Simulation summary

Calculations on CuGaO2 (space group Pna21) with r²SCAN (remark: without LO-TO splitting) yield a top zone-centre optical mode of 702 1/cm. In experiments on CuGaO2 (rhombohedral delafossite, R-3m), the highest zone-centre phonon is 729 cm⁻¹ (Raman spectroscopy).

With r²SCAN, we obtain for trigonal VTaBaO6 (space group P3, #143) (remark: without LO-TO splitting) a top zone-centre optical mode of 815 1/cm.

Calculations on tetragonal IrZnSbO6 (space group P4_2nm, #102) with r²SCAN (remark: without LO-TO splitting) yield a top zone-centre optical mode of 774 1/cm.

With r²SCAN, we obtain for cubic RuBa2H6 (space group Fm-3m, #225) (remark: without LO-TO splitting) a top zone-centre optical mode of 1723 1/cm.

Calculations on hexagonal FeCa3N3 (space group P6_3/m, #176) with r²SCAN (remark: without LO-TO splitting) yield a top zone-centre optical mode of 727 1/cm.

Calculations on orthorhombic GaSr2AsSe5 (space group Cmc2_1, #36) with r2SCAN+rVV10 (remark: has imaginary modes; without LO-TO splitting) yield a top zone-centre optical mode of 283 1/cm.

Calculations on tetragonal CuPS3 (space group P4_2/mnm, #136) with r²SCAN (remark: without LO-TO splitting) yield a top zone-centre optical mode of 572 1/cm.

With r2SCAN+rVV10, we obtain for hexagonal tripotassium antimonide (remark: has imaginary modes; without LO-TO splitting) a top zone-centre optical mode of 138 1/cm.

With r2SCAN+rVV10, we obtain for triclinic AuN2Te (space group P-1, #2) (remark: has imaginary modes; without LO-TO splitting) a top zone-centre optical mode of 2396 1/cm.

With r2SCAN+rVV10, we obtain for orthorhombic EuCsSiS4 (space group P2_12_12_1, #19) (remark: without LO-TO splitting) a top zone-centre optical mode of 539 1/cm.

Calculations on orthorhombic V3SrO7 (space group Pmmn, #59) with PBEsol+U (remark: without LO-TO splitting) yield a top zone-centre optical mode of 1004 1/cm.

Calculations on RbSmS2 (space group R-3m) with r2SCAN+rVV10 (remark: without LO-TO splitting) yield a top zone-centre optical mode of 269 1/cm.